First-principles data

ordered Mg0.5Zn0.5Se (space group P3m1, #156), neutral Zn vacancy, 36-atom supercell by PBE → total spin magnetic moment of the cell 1.999 μ_B, maximum spin magnetic moment on a single atom 0.212 μ_B
Al6Ni (space group R-3m, #166), (11-20) slab, 7.1-Å-thick slab by PET-OMat-S (machine-learned potential) → E_surf 1.07 J/m^2
ZnPtSc2 (space group Fm-3m, #225) by PBEsol → DOS within ~0.2 eV of E_F 0.557 states/eV per atom, average Fermi velocity 4.485 10⁵ m/s
body-centered cubic niobium metal, (111) slab, 5.7-Å-thick slab by optB88-vdW (remark: doubtful: it includes the strain energy of another functional's geometry) → E_surf 2.48 J/m^2 [experiment: Nb (Im-3m): mean surface energy = 2.1 J/m² (high temperature, printed temperature unit doubtful)]
ZnPd2Ti (space group P4/mmm, #123), (110) slab, 4.6-Å-thick slab by PBEsol → mean NN distance 2.564 Å, film thickness measured between the outermost atomic centers 2.684 Å, shortest interatomic contact 2.529 Å
Al2CuRu (space group Cmme, #67), (110) slab, 8.6-Å-thick slab by PBEsol → mean NN distance 2.503 Å, film thickness measured between the outermost atomic centers 6.662 Å, shortest interatomic contact 2.468 Å
Mg2STe (space group Cm) by PBE → average volume per atom 28.2 Å3/atom
Sn2InPd (space group P-3m1, #164) by PET-OMat-S (machine-learned potential) → E_form -0.26 eV per atom
GaInScN3 (space group P3m1, #156), neutral N vacancy (next to 3 In and 3 Sc), supercell size: 24 atoms, reference: pure elements by PBEsol → energy of formation 2.78 eV
BaCuNiAs2 (space group I-4m2), (100) surface, 6.3 Å film by PBE → DOS within ~0.2 eV of E_F 0.844 states/eV per atom
Ga2AlNP2 (space group Imm2), (100) surface, 5.5 Å film by PBE → mean NN distance 2.133 Å, film thickness measured between the outermost atomic centers 4.359 Å, shortest interatomic contact 1.884 Å
ordered CsCl0.5Br0.5 (space group P4/mmm, #123), neutral Cl antisite on the Br site, supercell size: 32 atoms, reference: pure elements by PBEsol → energy of formation -0.22 eV
NaKTe (space group Pnma, #62), (001) slab, 14.1-Å-thick slab by PET-OMat-S (machine-learned potential) → E_surf 0.26 J/m^2
CuPt-ordered GaP0.5As0.5 (space group R3m, #160), (11-20) slab, 8.0-Å-thick slab by WC → conduction band minimum below the vacuum level 4.06 eV
ordered AlP0.75As0.25 (space group Amm2, #38) by r2SCAN → unit-cell parameter a 3.908 Å, b-axis length 7.817 Å, lattice parameter c 11.05 Å
PdPt5Si3 (space group C2, #5), (100) slab, 12.3-Å-thick slab by PET-OMat-S (machine-learned potential) → E_surf 1.27 J/m^2
NbFeSe4 (space group Cm, #8), 2D sheet, thickness of 3 layers by LDA (remark: doubtful) → Fermi-level density of states 0.346 states/eV per atom
BN (space group P-6m2), sheet, 3 layers by LDA → cleaving energy 0.19 J/m^2
diamond-cubic Ge (space group Fd-3m), (111) surface, 6.7 Å film, hydrogen-capped by PBE → conduction band minimum below the vacuum level 4.10 eV
rock salt titanium mononitride, neutral interstitial O atom, supercell of 32 atoms, under titanium-rich conditions by PBE (remark: doubtful: it includes the strain energy of another functional's geometry) → energy of formation 3.10 eV
MoTiN2 (space group P3m1, #156), neutral N vacancy (site 1 of 4), 32-atom supercell by PBE → DOS within ~0.4 eV of E_F 0.491 states/eV per atom
alpha-stannous oxide by PBE+D3(BJ) → bulk modulus B_0 41 GPa [experiment: bulk modulus = 35 GPa (powder, energy-dispersive X-ray diffraction under pressure)]
In2GaN3 (space group C2/m), neutral In vacancy, under +2.25% of biaxial strain in the (10-10) plane ({211} on the underlying cubic axes), 24-atom cell, from the pure elements by PBEsol (remark: doubtful: it includes the strain energy of another functional's geometry) → energy of formation 3.69 eV
ilmenite-type cadmium metastannate, (0001) slab, 20.0-Å-thick slab by LDA → conduction band minimum below the vacuum level 5.40 eV
ordered In0.625Al0.375As0.25Sb0.75 (space group Pm, #6) by PBEsol → E_form -0.11 eV per atom
GeSiC (space group P3m1, #156), (11-20) slab, 9.9-Å-thick slab by LDA (remark: doubtful: it includes the strain energy of another functional's geometry) → E_surf 1.15 J/m^2
ZrSe3 (space group P21/m), sheet, 1 layer by r²SCAN+D3(BJ) → cleaving energy 0.36 J/m^2
corundum-type rhodium sesquioxide, (0001) slab, 4.6-Å-thick slab by LDA (remark: doubtful: it includes the strain energy of another functional's geometry) → E_surf 1.68 J/m^2
TaC (tantalum monocarbide), (11-20)-oriented slab, ~11 Å thick, outermost C replaced by Ge by r²SCAN+SOC → workfunction 4.89 eV
BiPO4 (space group Cmcm), (001) surface, 7.2 Å film by PBEsol → valence band maximum below the vacuum level 7.23 eV
Hf2MoWO10 (space group Cm) by r²SCAN+rVV10 → average volume per atom 13.3 Å3/atom
BiCoTi (space group F-43m, #216), (110) slab, 8.4-Å-thick slab by SevenNet-l3i5 (machine-learned potential) → E_surf 1.23 J/m^2